Computed values

Zn3Al (I4/mmm), neutral Zn-on-Al antisite, 32-atom cell, Zn-rich by HSE06 (remark: doubtful: it includes the strain energy of another functional's geometry) => formation energy E_f 0.10 eV
CsB3H8 (Cmcm), neutral B vacancy (5-fold site), 72-atom cell by PBEsol => net spin magnetic moment per cell 1 μB, maximum local spin moment 0.086 μB
FeSi-type RuSi (P213), Cd substituting for Si, 1 in 16 by LAK => calculated widest band gap in the vicinity of the Fermi level 0.213 eV, calculated HOMO-LUMO gap 0.000 eV [experimental value: undoped RuSi (P213): band gap 0.31 eV (activated resistivity)]
MoIr2Co (I4/mmm), (100) surface, 7.6 Å film by HSE06 (remark: doubtful: it includes the strain energy of another functional's geometry) => surface energy per unit area 3.26 J m⁻²
Ca5Sn2Sb (I4/mcm) by r2SCAN => electronic density of states near the Fermi level (within about 0.4 eV) 0.286 states/eV per atom
CaRh2Ge2 (P4/nmm) by HISS => electronic density of states near the Fermi level (within about 0.4 eV) 0.346 states/eV per atom
ordered Sn₀.₁₂₅Ge₀.₈₁₂₅Si₀.₀₆₂₅ (P3m1, #156) by r2SCAN => lattice parameter a 4.074 Å, unit-cell edge length c 26.80 Å
Ni₃CoCa₂P₄ (P-4m2, #115), neutral Co vacancy, 40-atom supercell by HSE06 => electronic density of states near the Fermi level (within about 0.4 eV) 0.253 states/eV per atom, spin polarisation in the vicinity of the Fermi level 10.98 %, net spin magnetic moment per cell 10.46 μB, maximum local spin moment 1.961 μB
AlNiTi₂ (I4/mmm, #139) by r2SCAN => lattice parameter a 4.141 Å, unit-cell edge length c 13.54 Å
Ga₄In₈Sb₉P₃ (Fmm2, #42) by PBEsol => V/N 30.0 Å3/atom
NiCo₃Ir(11-20) (R3m, #160), film thickness 7.7 Å by PBEsol => net spin moment 1.21 Bohr magnetons per atom
Nb₂TaHfS₈, Te substitutional on S (next to 2 Nb and 1 Ta) in a sheet, 1 of 24 replaced by PBEsol => energy of substitution 1.06 eV
ZrCu3 (C2/m), neutral Cu vacancy (site 2 of 3), 36-atom cell by vdW-DF-C09 => electronic density of states near the Fermi level (within about 0.4 eV) 0.879 states/eV per atom
ZnPdRhMg (F-43m, #216) by vdW-DF-C09 => electronic density of states near the Fermi level (within about 0.2 eV) 0.293 states/eV per atom, average Fermi velocity 6.807 10⁵ m/s
MoCu₆O₈ (Pm-3, #200), neutral Mo on the Cu site, 30-atom supercell by r2SCAN+D3(BJ)-ATM (remark: doubtful) => maximum local spin moment 1.297 μB
BiIn₂IrO₈ (Cmmm, #65) by MACE-MPA-0 (machine-learned potential) (remark: not the ground state) => V/N 13.2 Å3/atom
ZnNiBe₆(11-20) (R-3m, #166), film thickness 7.3 Å by PBEsol => E_vac − EF 5.02 eV
Ru₂Mo (P6₃/mmc, #194) by MACE-MPA-0 (machine-learned potential) => V/N 14.4 Å3/atom
V6AuSi (Pm-3), neutral Si-on-Au antisite, 32-atom cell by PBEsol => electronic density of states near the Fermi level (within about 0.4 eV) 1.194 states/eV per atom, net spin magnetic moment per cell 0.001 μB, maximum local spin moment 0.000 μB
ordered In₀.₂₅Ga₀.₃₇₅Al₀.₃₇₅N (R3m, #160), C substitutional on N (site 1 of 8), with 3.12% carbon by CAM-B3LYP (remark: doubtful) => net spin magnetic moment per cell 1 μB
Ga₂Mg₃Ba(110) (C2/m, #12), film thickness 8.8 Å by PBEsol => surface energy per unit area 0.89 J m⁻²
L21 GaRu₂V, neutral Ru on the Ga site, 32-atom supercell by r2SCAN => mean outward NN displacement Δr around the defect 0.026 Å, maximum atomic displacement in the host lattice 0.043 Å
Co₂Fe₃(001) (I4/mmm, #139), film thickness 7.0 Å by r2SCAN+SOC => electronic density of states near the Fermi level (within about 0.2 eV) 0.903 states/eV per atom, maximum local spin moment 3.204 μB, largest magnitude of the atomic orbital moment μL 0.090 μB
NbSiC₂(100) (Pmn2₁, #31), film thickness 4.8 Å by MVS => E_vac − EF 4.35 eV
Zn₂Zr₃Sc₂(11-20) (R3m, #160), film thickness 9.5 Å by PBEsol => surface energy per unit area 1.59 J m⁻²
B4P2AsSb (R3m), (11-20) surface, 8.4 Å film by r2SCAN+D4 => ionization energy 5.21 eV
rhombohedral LaAlO3 (R-3c), Ni substituting for Al, 12.5% Ni by r2SCAN => net spin magnetic moment per cell 1 μB, maximum local spin moment 0.990 μB
SnZnAu₂Sr (I-4m2, #119) by PET-OMAD-S (machine-learned potential) => bulk modulus B 69 GPa
RhCa₂(101) (I4/mcm, #140), film thickness 6.9 Å by HSE06 => electronic density of states near the Fermi level (within about 0.2 eV) 0.647 states/eV per atom
ordered In₀.₅Ga₀.₅S₀.₇₅Te₀.₂₅ (Pm, #6), neutral Te on the In site (6-fold site), vs. pure elements, 32 atoms/cell by PET-OMAD-S (machine-learned potential) => formation energy E_f 1.33 eV
CrBr₂(001) (P4₂/mnm, #136), film thickness 7.5 Å by HSE06 => net spin moment 1.33 Bohr magnetons per atom
Al₁₁PdLa (P-1, #2), neutral interstitial O, 26-atom supercell by r2SCAN => electronic density of states near the Fermi level (within about 0.4 eV) 0.359 states/eV per atom